DFT results

## Sb2Se3 [Pnma], sheet, 2 layers
r²SCAN+D3(BJ) results
ionization energy: 5.12 eV
expt.: Sb2Se3 (orthorhombic, Pbnm setting, Pnma): ionisation energy 5.13 eV ((100) face, XPS valence band edge and secondary electron cut-off)

## hexagonal La2O3 [P-3m1], (11-20) surface, 7.8 Å film
PBEsol results
ionization energy: 3.99 eV

## ZrPtS$_2$Se$_2$ [Pm, #6], two-dimensional (2D) nanosheet, 1 layer
PBE+D3(BJ) results
remark: doubtful
ionization energy: 5.52 eV

## antifluorite K$_2$S, (111) surface plane, 12.9 Å film
LDA results
ionization energy: 3.08 eV

## Li$_2$GaAlO$_4$ [C2/m, #12], (010) surface plane, 7.1 Å film
revPBE+D3(BJ) results
ionization energy: 5.68 eV

## orthorhombic GeS [Pnma, #62], two-dimensional (2D) nanosheet, 3 layers
LDA results
ionization energy: 5.11 eV
expt.: GeS (orthorhombic (GeS-type, Pnma)): ionisation energy 5.7 eV (photoemission)

## WSSe [P$\bar{3}$m1, #164], two-dimensional (2D) nanosheet, 3 layers
RPBE results
remark: doubtful
ionization energy: 4.36 eV

## beta-BaZn$_2$As$_2$ [I4/mmm, #139], (101) surface plane, 3.9 Å film
PBEsol results
ionization energy: 4.01 eV

## AlTaO$_4$ [I4$_1$md, #109], (110) surface plane, 9.2 Å film
LDA results
ionization energy: 8.22 eV

## MgO [Fm-3m], (110) surface, 9.0 Å film
PBEsol results
ionization energy: 4.71 eV
expt.: MgO (Fm-3m): ionisation energy 9.1 eV (UPS)

## Sn2SSe3 [C2/m], sheet, 2 layers
PBE+D3(BJ) results
ionization energy: 5.98 eV

## MgMnS$_2$ [Cm, #8], (010) surface plane, 5.5 Å film
PBE results
remark: not the ground state
ionization energy: 4.44 eV

## InAlSb$_2$ [R3m, #160], (11$\bar{2}$0) surface plane, 9.1 Å film
revTPSS results
ionization energy: 4.80 eV

## Pb$_2$SeTe [R$\bar{3}$m, #166], (11$\bar{2}$0) surface plane, 6.7 Å film
LAK results
ionization energy: 4.41 eV

## GaBP$_2$ [P3m1, #156], (11$\bar{2}$0) surface plane, 3.5 Å film
PBE+D4 results
ionization energy: 5.67 eV

## Al3As2Bi [I-4m2], (100) surface, 4.2 Å film
PBE results
ionization energy: 4.58 eV

## CuPt-ordered InAlP2 [R3m], (11-20) surface, 8.1 Å film
PBE+D3(BJ) results
ionization energy: 5.55 eV

## Al5PAs4 [R3m], (11-20) surface, 6.0 Å film
HSE06 results
ionization energy: 5.86 eV

## LiIO3 [P63], (10-10) surface, 4.7 Å film
WC results
ionization energy: 6.34 eV

## orthorhombic tridymite (SiO2) [C2221], (110) surface, 4.4 Å film
PBE+D3 results
ionization energy: 8.39 eV
expt.: SiO2 (amorphous): ionisation energy 9.4 eV

## AgLi3PCl (11-20) surface [No. 160], 14.2 Å thick film
r2SCAN results
ionization energy: 4.46 eV

## Sn$_2$S$_3$Se [Cm, #8], two-dimensional (2D) nanosheet, 1 layer
optB86b-vdW results
remark: doubtful
ionization energy: 6.40 eV

## 3C-SiC [F-43m], (110) surface, 9.3 Å film, hydrogen-capped
optB88-vdW results
ionization energy: 5.34 eV

## InGaN$_2$ [P3m1, #156], (11$\bar{2}$0) surface plane, 5.0 Å film
PBEsol results
ionization energy: 5.27 eV

## ferroelectric LiTaO$_3$, (11$\bar{2}$0) surface plane, 7.8 Å film
PBE results
ionization energy: 6.99 eV

## WMoSe$_2$Te$_2$ [Cm, #8], two-dimensional (2D) nanosheet, 2 layers
rev-vdW-DF2 results
ionization energy: 5.09 eV

## Sn2GeSe6 [C2/m], sheet, 1 layer
PBEsol+D3(BJ) results
ionization energy: 5.81 eV

## InGaAsSb [R3m, #160], (11$\bar{2}$0) surface plane, 8.6 Å film
PBEsol results
ionization energy: 4.76 eV

## Pb$_6$S$_5$Se [P$\bar{3}$m1, #164], (10$\bar{1}$0) surface plane, 7.3 Å film
PBEsol results
ionization energy: 5.11 eV

## GeCu$_2$O$_4$ [I$\bar{4}$2m, #121], (101) surface plane, 4.1 Å film
PBE results
ionization energy: 7.01 eV

## Nowotny–Juza LiCdAs, (110) surface plane, 4.5 Å film
HSE06 results
ionization energy: 4.70 eV

## Ca2SbBr [P-6m2], (11-20) surface, 5.3 Å film
SCAN results
ionization energy: 4.38 eV